Computed values

L11 CuPt by PET-OMAD-S (machine-learned potential) => V/N 13.4 Å^3/atom
cubic Zr2NdNaO6 in Fm-3m, No. 225 by DFT (PBE) => V/N 14.2 Å^3/atom
Cd4HgS2Te3 in Cm by DFT (PBE) => V/N 32.0 Å^3/atom
4H-SrMnO3 in P63/mmc, -3% biaxial strain in the (0001) plane by CHGNet 0.3.0 (machine-learned potential) (remark: not the ground state) => V/N 11.8 Å^3/atom; vs observed: unstrained SrMnO3 (P63/mmc): volume = 11.64 Å³/atom (diffraction)
beta-WB in Cmcm, +0.75% uniaxial strain along [001] by r2SCAN meta-GGA => V/N 10.4 Å^3/atom; vs observed: unstrained WB (I41/amd): volume = 10.27 Å³/atom (diffraction)
IrAl2 in Fm-3m by r2SCAN meta-GGA => V/N 16.7 Å^3/atom
AlCl3 in C2/m, -1% biaxial strain in the (001) plane by PBEsol+D3 => V/N 21.0 Å^3/atom; vs observed: unstrained AlCl3 (C2/m): volume = 22.09 Å³/atom (diffraction)
SnO2 in P42/nmc by vdW-DF-cx => V/N 11.7 Å^3/atom; vs observed: SnO2 (P42/mnm): volume = 11.92 Å³/atom (diffraction)
Ge2Bi2S5 in Cm by DFT-LDA => V/N 23.5 Å^3/atom
orthorhombic Ti2ZrBa3O9 in Cmm2, No. 35, +0.8% biaxial strain in the (100) plane by DFT (PBEsol) => V/N 13.5 Å^3/atom
cubic CoTi in Pm-3m, No. 221, -4.5% biaxial strain in the (001) plane by MEAM (force field) => V/N 12.2 Å^3/atom
monoclinic ordered Hf0.5Ti0.5VO4 in Cm, No. 8, +2.4% biaxial strain in the (010) plane by DFT (PBEsol) => V/N 12.2 Å^3/atom
rhombohedral ordered Mg0.5Cd0.5Te in R3m, No. 160 by PBE+D3(BJ) => V/N 33.5 Å^3/atom
monoclinic Hg6SSe5 in Cm, No. 8 by DFT (PBE) => V/N 30.2 Å^3/atom
SrCaAsI in Pmm2, -0.5% biaxial strain in the (001) plane by PET-OMat-S+D3(BJ) (machine-learned potential) => V/N 43.4 Å^3/atom
hexagonal ordered Ti2In0.5Al0.5O in P-6m2, No. 187, +1.6% biaxial strain in the (10-10) plane by CHGNet 0.3.0 (machine-learned potential) => V/N 14.3 Å^3/atom